Calculated properties

PBEsol predicts that Mg2ZnBi2 (space group P3m1, trigonal) has a density of electronic states g(E) within roughly 0.2 eV on either side of the Fermi level of 0.186 states/eV per atom, a modulus of rigidity (Hill average) of 14.89 GPa, a Young's modulus (Voigt–Reuss–Hill average) of 39.99 GPa, a second-order elastic constant C11 of 65.20 GPa, a second-order elastic constant C12 of 38.30 GPa and a second-order elastic constant C13 of 26.56 GPa.
rev-vdW-DF2 gives CaZrB4 (space group P6/mmm, hexagonal) a density of electronic states g(E) within roughly 0.2 eV on either side of the Fermi level of 0.274 states/eV per atom.
HSE06 predicts that MnCo2Al3 (space group P4/mmm, tetragonal) has a density of electronic states g(E) within roughly 0.2 eV on either side of the Fermi level of 0.252 states/eV per atom, a spin polarization ratio near the Fermi energy of -36.43 % and a maximum atom-resolved spin moment of 3.513 Bohr magnetons.
mBEEF predicts that MgAg2Zn3 (space group P6/mmm, hexagonal) has a density of electronic states g(E) within roughly 0.2 eV on either side of the Fermi level of 0.278 states/eV per atom.
PBEsol gives PtCdAgZn (space group P4mm, tetragonal) a density of electronic states g(E) within roughly 0.2 eV on either side of the Fermi level of 0.311 states/eV per atom, a modulus of rigidity (Hill average) of 30.46 GPa, a Young's modulus (Voigt–Reuss–Hill average) of 83.94 GPa, a second-order elastic constant C11 of 167.7 GPa, a second-order elastic constant C12 of 79.28 GPa and a second-order elastic constant C13 of 104.6 GPa.
HSE06 predicts that blue gold (AuIn2) (+1% biaxial strain in the (110) plane) has a density of electronic states g(E) within roughly 0.2 eV on either side of the Fermi level of 0.308 states/eV per atom, an average vF of 13.71 10⁵ m/s, a strain energy of 0.984 meV per atom and an average in-plane normal stress (+ tensile, − compressive) of 0.634 GPa.
PBEsol gives InAl3N2As2 (space group Cm, monoclinic) a density of electronic states g(E) within roughly 0.2 eV on either side of the Fermi level of 0.121 states/eV per atom.
TPSS gives TaCo2Al (space group Fm-3m, cubic) a density of electronic states g(E) within roughly 0.2 eV on either side of the Fermi level of 0.238 states/eV per atom, an average vF of 4.274 10⁵ m/s, a spin polarization ratio near the Fermi energy of 98.94 % and a maximum atom-resolved spin moment of 1.031 Bohr magnetons. When it is measured, the ordered moment is 0.75 μB (for Co).
PBEsol predicts that Au2AgSn2 (space group P-3m1, trigonal) has a density of electronic states g(E) within roughly 0.2 eV on either side of the Fermi level of 0.340 states/eV per atom, an orientationally averaged unscreened plasma frequency of 6.598 eV, a bare in-plane plasma frequency ωp,ab of 6.131 eV, a ħω_p,c of 7.445 eV, an orientation-averaged ρλ product of 12.34 10⁻¹⁶ Ω m² and a product of resistivity and electron mean free path in the ab plane of 13.52 10⁻¹⁶ Ω m².
PBEsol gives Fe3GaAl2 (space group P4/mmm, tetragonal) (-1.2% biaxial strain in the (001) plane) a density of electronic states g(E) within roughly 0.2 eV on either side of the Fermi level of 1.084 states/eV per atom, a spin polarization ratio near the Fermi energy of -70.82 %, a maximum atom-resolved spin moment of 0.783 Bohr magnetons and a strain energy of 2.674 meV per atom.
r2SCAN gives ScRhNiLi (space group F-43m, cubic) a density of electronic states g(E) within roughly 0.2 eV on either side of the Fermi level of 0.338 states/eV per atom and an average vF of 6.876 10⁵ m/s.
HSE06 gives Ba4AuGa (space group P4/mmm, tetragonal) (remark: doubtful) a density of electronic states g(E) within roughly 0.2 eV on either side of the Fermi level of 0.877 states/eV per atom.
LDA gives LuZn (space group Pm-3m, cubic) (on the lattice of ScZn) a density of electronic states g(E) within roughly 0.2 eV on either side of the Fermi level of 0.998 states/eV per atom, an average vF of 3.099 10⁵ m/s, a modulus of rigidity (Hill average) of 48.53 GPa, a Young's modulus (Voigt–Reuss–Hill average) of 129.2 GPa, a second-order elastic constant C11 of 158.1 GPa and a second-order elastic constant C12 of 111.9 GPa.
r2SCAN predicts that ZnInSn (space group P4/nmm, tetragonal) has a density of electronic states g(E) within roughly 0.2 eV on either side of the Fermi level of 0.385 states/eV per atom.
r²SCAN+rVV10 gives Ca2RhNiZn (space group Imm2) a density of electronic states g(E) within roughly 0.2 eV on either side of the Fermi level of 0.420 states/eV per atom.
r2SCAN predicts that IrCo4 (space group R-3m, rhombohedral) has a density of electronic states g(E) within roughly 0.2 eV on either side of the Fermi level of 0.867 states/eV per atom, a spin polarization ratio near the Fermi energy of -66.46 % and a maximum atom-resolved spin moment of 2.040 Bohr magnetons.
optB88-vdW predicts that B20 PtAl (+0.75% shear strain between [110] and [001]) has a density of electronic states g(E) within roughly 0.2 eV on either side of the Fermi level of 0.221 states/eV per atom, a strain energy of 0.185 meV per atom and a shearing stress (τ) of 0.527 GPa.
LAK gives C5Ge2Si3 (space group R3m) a density of electronic states g(E) within roughly 0.2 eV on either side of the Fermi level of 0.203 states/eV per atom.
rev-vdW-DF2 predicts that Sb3GaN2As2 (space group Cmm2, orthorhombic) has a density of electronic states g(E) within roughly 0.2 eV on either side of the Fermi level of 0.270 states/eV per atom.
PBEsol+SOC predicts that anti-ThCr2Si2-type Er2BiO2 (space group I4/mmm, tetragonal) has a density of electronic states g(E) within roughly 0.2 eV on either side of the Fermi level of 1.905 states/eV per atom, a maximum atom-resolved spin moment of 2.564 Bohr magnetons and a maximum on-site orbital magnetic moment (absolute value) of 3.844 Bohr magnetons.
OFR2 gives TaNbAsBi (space group Pc, monoclinic) a density of electronic states g(E) within roughly 0.2 eV on either side of the Fermi level of 0.225 states/eV per atom.
TPSS predicts that Zr4AgAl3 (space group Pmmm, orthorhombic) has a density of electronic states g(E) within roughly 0.2 eV on either side of the Fermi level of 0.792 states/eV per atom.
r²SCAN+SOC gives HfCo2Ag (space group P4/mmm, tetragonal) a density of electronic states g(E) within roughly 0.2 eV on either side of the Fermi level of 0.344 states/eV per atom, a maximum atom-resolved spin moment of 0.801 Bohr magnetons and a maximum on-site orbital magnetic moment (absolute value) of 0.035 Bohr magnetons.
r2SCAN predicts that Lu2Mn3NiGa4 (space group C222) (remark: not the ground state) has a density of electronic states g(E) within roughly 0.2 eV on either side of the Fermi level of 0.562 states/eV per atom, a spin polarization ratio near the Fermi energy of 7.68 % and a maximum atom-resolved spin moment of 3.822 Bohr magnetons.